Calculated properties

| Formula | Symmetry | System | Method | Remark | Result | measured |
|---|---|---|---|---|---|---|
| hexagonal perovskite NiRbCl3 | - | - | PBEsol0 | - | largest spin moment on one atom 1.637 μB | ordered moment = 1.2 μB (for Ni, neutron diffraction) |
| ZnMnS2 | Cm | - | mBJ | - | largest spin moment on one atom 4.249 μB | - |
| Mn2ZrTiO6 | R3 | - | DFT-PBEsol | - | largest spin moment on one atom 3.970 μB | - |
| AlGa3Eu | I4mm | under uniaxial strain of +2.4% in the [001] direction, other dimensions fixed | DFT-PBE | - | largest spin moment on one atom 6.566 μB; energy relative to the unstrained cell 3.548 meV/atom; uniaxial stress, positive in tension 2.385 GPa | - |
| La2FeGaO6 | R-3 | - | DFT-PBEsol | - | largest spin moment on one atom 3.915 μB | - |
| FeLi2F5 | C2/c | - | PBE+U | - | largest spin moment on one atom 4.420 μB | - |
| TiHf2NbO8 | Cmmm | - | DFT-PBEsol | - | largest spin moment on one atom 0.441 μB | - |
| MnHgTe2 | Cm | - | DFT-PBE | - | largest spin moment on one atom 4.645 μB | - |
| SrCo2P2O8 | P-1 | - | DFT-r2SCAN | - | largest spin moment on one atom 2.680 μB | - |
| Ag2Mn3Ge3 | Pn-3m | - | DFT-PBE | - | largest spin moment on one atom 3.460 μB | - |
| VNiAuF6 | P4_2nm | - | DFT-r2SCAN | - | largest spin moment on one atom 1.900 μB | - |
| NiMo3 | Pm-3m | fixed Fe3Ni cell | DFT-PBEsol | - | largest spin moment on one atom 0.000 μB; Poisson's ratio (Hill average) 0.364; longitudinal speed of sound in a polycrystal 8.870 km/s; transverse speed of sound in a polycrystal 4.105 km/s; elastic Debye temperature 627.9 K | - |
| Mn2Ni3O7 | Cmc2_1 | - | DFT-r2SCAN | - | largest spin moment on one atom 3.180 μB | - |
| CoCl2 | - | two-dimensional structure, uniaxially strained by +1% along a shortest lattice vector | DFT-PBE | - | largest spin moment on one atom 2.467 μB; energy relative to the unstrained cell -0.083 meV/atom; uniaxial stress, positive in tension 0.266 N/m | - |
| FeRbF3 | Pm-3m | - | MS2 | not the ground state | largest spin moment on one atom 3.542 μB | ordered moment = 4.6 μB (for Fe) |
| Ni5Ti2Li5O12 | C2 | - | DFT-r2SCAN | - | largest spin moment on one atom 1.620 μB | - |
| Mn2ZrWO8 | Amm2 | - | DFT-PBE | - | largest spin moment on one atom 2.998 μB; density of states within about 0.4 eV of the Fermi level 0.193 states/eV per atom; spin polarisation near the Fermi level 99.81 % | - |
| Al2VO4F | P3_2 | - | PBE+U | - | largest spin moment on one atom 1.920 μB | - |
| FeVS2F2 | Pmm2 | at a pressure of 8 GPa | DFT (LDA) | - | largest spin moment on one atom 0.007 μB | - |
| Sb2FeGaO6 | R3 | (0001) biaxial strain, ε = -4.5% | PBEsol+U | - | largest spin moment on one atom 4.135 μB | - |
| Nb2MnInO8 | C2/c | - | DFT-r2SCAN | - | largest spin moment on one atom 3.730 μB | - |
| Ti5Fe4Sb4 | R3m | - | DFT-PBE | - | largest spin moment on one atom 0.480 μB | - |
| VCaNa2F7 | Imma | - | DFT-r2SCAN | - | largest spin moment on one atom 1.850 μB | - |
| Ni2BaSb2O8 | R3 | - | revPBE | - | largest spin moment on one atom 1.519 μB | - |
| NiAuNa4O5 | Cmcm | - | DFT-r2SCAN | - | largest spin moment on one atom 1.880 μB | - |
| Fe3YBaO7 | Cmm2 | - | PBE+U | - | largest spin moment on one atom 4.170 μB | - |
| HfCrN2 | P4/mmm | - | DFT-HSE06 | - | largest spin moment on one atom 3.043 μB | - |
| BiFeSrBaO6 | F-43m | uniaxial strain ∥ [110]: +1% | HSE03 | not the ground state | largest spin moment on one atom 3.082 μB | - |
| NiAs2O6 | P-31m | - | LDA+U | - | largest spin moment on one atom 1.752 μB | ordered moment = 2.11 μB (for Ni, neutron powder diffraction) |
| NiK3F6 | P-1 | - | PBE+U | - | largest spin moment on one atom 2.330 μB | - |
| Sr2LaNi3O7 | Pmm2 | - | DFT-r2SCAN | - | largest spin moment on one atom 1.460 μB | - |
| Fe12K2P7 | P-6 | - | DFT-PBE | - | largest spin moment on one atom 1.400 μB | - |